compound & symmetry & case & theory & remark & result & experimental value \\
\hline
monoclinic VO2 & C2/c, No. 15 & - & r2SCAN+U & not an altermagnet & transport spin polarization for the optimal current direction 0.00 %; max. AM spin splitting 0.00 eV; average AM spin splitting 0.000 eV & - \\
tetragonal LiAsN2 & I-42d, No. 122 & - & r2SCAN & - & mean atomic volume 10.8 Å3/atom & - \\
tetragonal TiMn2Rh & P4/mmm, No. 123 & - & r2SCAN & - & mean atomic volume 14.4 Å3/atom & - \\
rhombohedral La7Mo7O30 & R-3, No. 148 & - & r2SCAN+U & - & mass per unit volume 6.09 g cm⁻³; decomposition energy ΔEd (compound minus competing phases) 1 meV per atom & - \\
orthorhombic Ti3Rh5 & Pbam, No. 55 & - & r2SCAN & - & mean atomic volume 14.3 Å3/atom & volume 14.24 Å³/atom (diffraction) \\
rhombohedral NiCr3O6 & R-3, No. 148 & - & r2SCAN+U & - & formation energy per atom -2.03 eV per atom & - \\
orthorhombic AgNbO2(O2) & Pba2, No. 32 & - & r2SCAN & - & mean atomic volume 12.8 Å3/atom & - \\
tetragonal AuInSe2 & P42/m, No. 84 & - & r2SCAN & - & mass per unit volume 6.02 g cm⁻³; atomization energy per atom 3.16 eV per atom & - \\
rhombohedral CuAuGa2Al2 & R-3m, No. 166 & (01-12)-oriented surface & r2SCAN & - & vacuum work function 4.52 eV & - \\
rhombohedral TiWC2 & R-3m, No. 166 & - & r2SCAN & - & net magnetic moment μ 0.00 Bohr magnetons per atom & - \\
Sr2Y2Se5 & C2/m & no spin & r2SCAN & - & formation energy per atom -2.27 eV per atom & - \\
cubic Fe11Co5 & Pm-3m, No. 221 & - & r2SCAN & - & calculated bandgap 0.00 eV & - \\
monoclinic RuIr2O7 & P21/c, No. 14 & - & r2SCAN+rVV10 & - & formation energy per atom -0.94 eV per atom & - \\
Na4RuO5 & C2 & - & r2SCAN & - & formation energy per atom -1.51 eV per atom & - \\
Sc3MoN5 & P-1 & no spin & r2SCAN & - & calculated bandgap 0.00 eV & - \\
rhombohedral Ba2Ag2PbBi2Te4 & R-3m, No. 166 & - & r2SCANh & - & calculated bandgap 0.33 eV & - \\
monoclinic Mg2Ti2Se5 & C2/m, No. 12 & - & r2SCAN+rVV10 & - & mass per unit volume 4.74 g cm⁻³; decomposition energy ΔEd (compound minus competing phases) 54 meV per atom; atomization energy per atom 4.36 eV per atom; Fermi-level density of states 0.20 per eV per atom & - \\
orthorhombic LiInSnP2S & Pca21, No. 29 & - & HSE06 & - & calculated bandgap 2.20 eV & - \\
triclinic Sc2SnO5 & P-1, No. 2 & no spin & r2SCAN+rVV10 & - & formation energy per atom -3.09 eV per atom & - \\
triclinic CuZrSbO5 & P-1, No. 2 & - & r2SCAN+rVV10 & - & net magnetic moment μ 0.00 Bohr magnetons per atom & - \\
rhombohedral Cr5O12 & R-3, No. 148 & - & r2SCAN+U & - & mass per unit volume 3.02 g cm⁻³; decomposition energy ΔEd (compound minus competing phases) -7 meV per atom & - \\
orthorhombic CdHf2O5 & Cmcm, No. 63 & (1 0 0)-oriented surface & r2SCAN & - & surface energy 1.03 J/m2 & - \\
Ir2O3 & Pmn21 & - & r2SCAN & - & formation energy per atom -0.77 eV per atom & - \\
monoclinic Zn2Be2Se3S & C2, No. 5 & - & HSE06 & - & calculated bandgap 3.58 eV & - \\